First-principles data

1. Na-Zn-Al compound NaZnAl in Pnma: DFT (r2SCAN) density 3.20 g/cm³, energy above competing phases 17 meV/atom, cohesive energy 2.07 eV/atom, states at Fermi level 0.21 per eV per atom
2. MgSn2O5 (magnesium tin oxide) in Cmcm: r²SCAN+rVV10 energy of formation -2.2 eV/atom
3. ZrSnO4 (zirconium tin oxide) in P2/c: HSE06+D3 computed least direct gap 5.61 eV, density 6.38 g/cm³, energy above competing phases 45 meV/atom
4. SbF3 in Ama2: the Bethe-Salpeter equation for an X-ray absorption spectrum (on r²SCAN's bands) (remark: at one of F's 2 sites) cross-section at the first peak of the F K edge by the Bethe-Salpeter equation 1.33 Mb
5. GaAlO3 (gallium aluminum oxide) in Pna21: hybrid DFT (HSE06) net moment 0.0 μB/atom
6. Sc2CS in P63/mmc, temperature: 300: Boltzmann equation in r²SCAN mean width of the phonons, as a share of their frequency, at 300 K by the Boltzmann equation in r2SCAN 1.13 %, share of the lattice thermal conductivity that is tunnelling between modes at 300 K by the Boltzmann equation in r2SCAN 1.34 %
7. InAlSeS2 in Cmc21: DFT (r2SCAN) energy of formation -1.0 eV/atom
8. Ba2Ta2O7 (barium tantalum oxide) in Cmcm: hybrid DFT (HSE06) free path beyond which half of the heat is carried at 300 K by the Boltzmann equation in HSE06 6.8 nm, mean lattice thermal conductivity with one isotope of each element at 300 K by the Boltzmann equation in HSE06 3.38 W/(m K), share of the heat-carrying phonons' scattering that is by four-phonon collisions at 300 K by the Boltzmann equation in HSE06 7.5 %
9. SnGe3O8 in P3221, temperature: 300, mass of: Sn, mass: 28.1: Boltzmann equation in r²SCAN, with Sn's mass set to 28.1 mean lattice thermal conductivity at 300 K by the Boltzmann equation in r2SCAN, with one element's mass changed 2.96 W/(m K), lattice thermal conductivity in its best direction at 300 K by the Boltzmann equation in r2SCAN, with one element's mass changed 4.69 W/(m K), lattice thermal conductivity in its worst direction at 300 K by the Boltzmann equation in r2SCAN, with one element's mass changed 2.09 W/(m K), ratio of the best direction's lattice thermal conductivity to the worst's at 300 K by the Boltzmann equation in r2SCAN, with one element's mass changed 2.24, mean lattice thermal conductivity with one isotope of each element at 300 K by the Boltzmann equation in r2SCAN, with one element's mass changed 2.99 W/(m K), mean width of the phonons, as a share of their frequency, at 300 K by the Boltzmann equation in r2SCAN, with one element's mass changed 2.00 %
10. CdNbO3Cl in Pnma: hybrid DFT (HSE06) computed band gap 5.1 eV
11. Sc-Mo compound Sc2Mo in P4/nmm: DFT (r2SCAN) computed band gap 0.0 eV
12. SrGa2P2 (strontium gallium phosphide) in R-3m: r²SCAN+rVV10 density 4.34 g/cm³, energy above competing phases 13 meV/atom, cohesive energy 3.81 eV/atom
13. CaV2O6 in C2/m: DFT (r2SCAN) lattice thermal conductivity along a at 300 K by the Boltzmann equation in r2SCAN 2.06 W/(m K), lattice thermal conductivity along b at 300 K by the Boltzmann equation in r2SCAN 6.88 W/(m K), lattice thermal conductivity along c at 300 K by the Boltzmann equation in r2SCAN 3.41 W/(m K), free path beyond which half of the heat is carried at 300 K by the Boltzmann equation in r2SCAN 6.7 nm, mean lattice thermal conductivity with one isotope of each element at 300 K by the Boltzmann equation in r2SCAN 4.06 W/(m K), share of the heat-carrying phonons' scattering that is by four-phonon collisions at 300 K by the Boltzmann equation in r2SCAN 21.8 %
14. CsSmCdSe3 (cesium samarium cadmium selenide) in Cmcm: DFT (r2SCAN) volume 33 Å³/atom; vs measured: volume = 31.66 Å³/atom (153 K, diffraction)
15. Ba2VN3 (barium vanadium nitride) in Cmce: hybrid DFT (HSE06) computed band gap 2.4 eV
16. Pd4SnSb3 (palladium tin antimonide) in Imm2: DFT (r2SCAN) volume 20 Å³/atom
17. BaFe(SO4)2 in P-1: r²SCAN+U shear modulus 29 GPa, Young's modulus 71 GPa
18. Pd5CdP in P4/mmm, (101) surface: DFT (r2SCAN) surface energy 1.4 J/m2
19. Cd3ZnS4 (cadmium zinc sulfide) in I-42m: hybrid DFT (HSE06) computed band gap 2.3 eV
20. MgPd2Si in Pnma: r²SCAN+rVV10 density 7.12 g/cm³, energy above competing phases 19 meV/atom, cohesive energy 4.54 eV/atom, states at Fermi level 0.37 per eV per atom
21. CuMgO2 (copper magnesium oxide) in C2/m: DFT (r2SCAN) largest atomic moment 0.66 μB, magnetisation 0.00 T, lead of parallel spins over the best other order -8 meV per magnetic atom
22. Sr-Ni compound Sr2Ni in C2/m: DFT (r2SCAN) computed band gap 0.0 eV
23. MgBe2N2 (magnesium beryllium nitride) in P-3m1: r²SCANh energy of formation -1.2 eV/atom
24. BiCuTe2 (bismuth copper telluride) in Pnma, (001) face: r²SCAN+rVV10 surface energy 0.3 J/m2
25. YMoF6 in R-3, (02-21) surface: r²SCAN+U (remark: may be polar) surface energy 1.0 J/m2
26. AgZn2InS4 (silver zinc indium sulfide) in I-4: DFT (r2SCAN) density 4.58 g/cm³, energy above competing phases 13 meV/atom, cohesive energy 3.26 eV/atom
27. Hf2TaB6 (hafnium tantalum boride) in P6/mmm: Eliashberg theory (on r²SCAN's linear response, with PBEsol's spin-orbit correction) Sommerfeld coefficient γ in r2SCAN, with any correction for spin-orbit coupling 5.45 mJ/(mol K²), superconducting temperature by anisotropic Eliashberg theory in r2SCAN, with any correction for spin-orbit coupling 0.4 K, electron-phonon coupling λ 0.37, superconducting temperature by isotropic Eliashberg theory 0.3 K, London penetration depth without defects 33 nm, coherence length without defects in r2SCAN, with any correction for spin-orbit coupling 3147 nm
28. La-Pd compound LaPd5 in P6/mmm, spin-orbit: if heavy: DFT (r2SCAN) phonon-limited resistivity at 300 K along the best direction in r2SCAN, with any correction for spin-orbit coupling 41.56 μΩ cm, ratio of the highest to the lowest resistivity by direction in r2SCAN, with any correction for spin-orbit coupling 1.24, phonon-limited resistivity at 77 K by Ziman's formula in r2SCAN, with any correction for spin-orbit coupling 10.45 μΩ cm, rise of the phonon-limited resistivity with temperature at 300 K in r2SCAN, with any correction for spin-orbit coupling 0.342 % per K, Drude lifetime of the electrons at 300 K in r2SCAN, with any correction for spin-orbit coupling 6.3 fs, plasma energy in r2SCAN, with any correction for spin-orbit coupling 4.02 eV
29. Tb3InC (terbium indium carbide) in Pm-3m: DFT (r2SCAN) energy of formation -0.7 eV/atom
30. K2BaSnTe4 in I-42m: r²SCAN+rVV10 volume 37 Å³/atom
31. BaZnSi (barium zinc silicide) in P63/mmc: DFT (r2SCAN) root-mean-square Fermi velocity 4.64 10⁵ m/s, plasma frequency along a 2.31 eV, plasma frequency along b 2.31 eV, plasma frequency along c 1.20 eV
32. Y2ZrO5 (yttrium zirconium oxide) in Pnma: DFT (r2SCAN) computed band gap 3.7 eV